Calculations on rock-salt CaSe with LAK yield a TO phonon at Γ of 176 cm⁻¹. When it is measured, the zone-centre TO phonon is 168 cm⁻¹.

Calculations on CrF3 (space group R-3c) with r²SCANh yield a computed least direct gap of 4.60 eV.

Calculations on half-Heusler TiCoSn with MACE-MPA-0 (a learned potential that was trained on PBE), at its own relaxed structure and not DFT's yield a formation energy of -0.34 eV/atom.

Calculations on spinel CdFe2O4 (space group Fd-3m) with RPBE yield a spin moment of Fe of 3.71 μB.

Calculations on hexagonal IrSi3 (iridium silicide) (space group P6_3mc, no. 186) with r²SCAN yield a cohesive energy of 5.19 eV per atom.

Calculations on NbFeSb (space group F-43m) with PBE yield a longitudinal speed of sound of 5.68 km/s, a transverse speed of sound of 3.08 km/s and a Debye temperature of 391 K. In the lab, it shows a Debye temperature of 375 K (polycrystal, calorimetric, C/T vs T² fit below 11 K).

With optB86b-vdW, we obtain for blue vitriol (CuSO4·5H2O) a magnetic moment of 0.05 μB/atom.

With BLYP, we obtain for TiRh3 (space group Pm-3m) a longitudinal speed of sound of 5.92 km/s, a transverse speed of sound of 3.32 km/s and a Debye temperature of 444 K. In experiments on it, the Debye temperature is 526 K (calorimetric).

With r²SCAN, we obtain for RbC8 (space group Fddd) a formation energy of -0.06 eV/atom. Experiment gives it a formation enthalpy of -48.5 kJ/mol (from graphite and excess metal).

Calculations on orthorhombic Ag2CrO4 with r²SCAN yield a lattice constant a of 10.028 Å, a lattice constant b of 6.942 Å and a lattice constant c of 5.510 Å. In experiments on Ag2CrO4 (Pnma), a = 10.063, b = 7.029, c = 5.54 Å (diffraction, on the paper's own axes).

Calculations on ZrCl3 (space group P63/mcm) with HSEsol yield a formation energy of -1.97 eV/atom. Experimentally, ZrCl3 (phase not stated) has a formation enthalpy of -179 kcal/mol (single crystal, 298.15 K).

With r²SCAN+D3, we obtain for orthorhombic SiSe2 a formation energy of -0.49 eV/atom. When it is measured, the formation enthalpy is -180 kJ/mol (298 K, thermochemical tables).

With rVV10, we obtain for cubic NaBrO3 (space group P2_13, no. 198) an elastic constant C33 of 66.5 GPa, an elastic constant C44 of 17.4 GPa and an elastic constant C66 of 17.4 GPa. In the lab, it shows a C44 of 15.06 GPa (single crystal).

With r²SCAN0, we obtain for zircon-type HoPO4 (remark: 4f levels left out) a computed least direct gap of 9.41 eV.

Calculations on monoclinic Ni3Sn4 intermetallic (space group C2/m, no. 12) with r²SCAN+D4 yield a bulk modulus of 116 GPa.

Calculations on tetragonal Eu2ZnGe2OS6 (space group P-42_1m, no. 113) with PBE0 yield a volume of 23.0 Å³/atom.

Calculations on tolbachite (CuCl2) with optB86b-vdW yield a formation energy of -0.68 eV/atom. Experimentally, it has a formation enthalpy of -216 kJ/mol, or -0.746 eV/atom (monoclinic).

Calculations on CuAs2O4 (space group P42/mbc) with r²SCAN+rVV10 (remark: the highest of several in any direction; with HSE06's ε∞) yield a LO phonon at Γ of 779 cm⁻¹.

Calculations on CrB-type HfPt with OFR2 yield a lattice constant a of 3.376 Å, a lattice constant b of 10.245 Å and a lattice constant c of 4.242 Å.

With PBE, we obtain for Bi4Ge3O12 (space group I-43d) an elastic constant C33 of 100 GPa, an elastic constant C44 of 38.3 GPa and an elastic constant C66 of 38.3 GPa. In the lab, Bi4Ge3O12 (I-43d) shows a C44 of 43.6 GPa (single crystal, 298 K).

Calculations on gadolinium gallium garnet (Gd3Ga5O12) with r²SCAN+D3 yield a lattice constant a of 12.340 Å. In the lab, it shows a = 12.376 Å (garnet, high-purity stoichiometric).

With PBE, we obtain for NbSbO4 (space group Pna21) an electronic permittivity of 5.89.

Calculations on rhombohedral TiF3 with PBE yield a volume of 15.4 Å³/atom. Experiment gives TiF3 (R-3c) a volume of 14.53 Å³/atom (diffraction).

Calculations on cubic Sc2O3 (space group Ia-3, no. 206) with PBE0 yield an electronic permittivity of 3.90. As measured, Sc2O3 (Ia-3) has an electronic permittivity of 4 (square of refractive index).

With BEEF-vdW, Reuss's bound, as under hydrostatic pressure, we obtain for rhombohedral K2Mg(CO3)2 (space group R-3m, no. 166) a bulk modulus of 45 GPa. In the lab, K2Mg(CO3)2 (R-3m) shows a bulk modulus of 57 GPa (single crystal, synchrotron single-crystal XRD in a diamond-anvil cell).

With r²SCAN, we obtain for zinc-blende HgSe (space group F-43m, no. 216) a volume of 29.6 Å³/atom. In the lab, it shows a volume of 27.98 Å³/atom (diffraction).

With r²SCAN with independent particles and HSE06's gap, where absorption reaches 1 per μm, we obtain for tetragonal Sm2Ti2O5S2 (space group I4/mmm, no. 139) (r²SCAN-relaxed geometry) (remark: 4f levels left out) a computed optical gap of 2.80 eV. Measurements on Sm2Ti2O5S2 (I4/mmm) find a band gap of 2.13 eV.

With optB88-vdW, we obtain for cubic GdAl2 intermetallic (space group Fd-3m, no. 227) an isotropic shear modulus of 57.3 GPa, an isotropic Young's modulus of 137 GPa, an isotropic Poisson's ratio of 0.195, an elastic constant C11 of 158 GPa, an elastic constant C12 of 33.5 GPa and an elastic constant C13 of 33.5 GPa. When it is measured, the C11 is 169.3 GPa (4 K, measured elastic constants) and the C12 is 34.92 GPa (4 K, measured elastic constants).

Calculations on hexagonal Cs2W3O9(TeO3) (space group P6_3, no. 173) with SCAN yield a lattice constant a of 7.325 Å and a lattice constant c of 12.487 Å. In experiments on it, a = 7.328, c = 12.408 Å (296 K, diffraction).

Calculations on trigonal ZrSeS (space group P3m1, no. 156) with r²SCAN yield a formation energy of -1.69 eV/atom.

With r²SCANh, we obtain for calcite-type FeBO3 a computed least direct gap of 3.13 eV.

Calculations on cubic FeV2O4 with r²SCAN yield a cohesive energy of 5.92 eV per atom.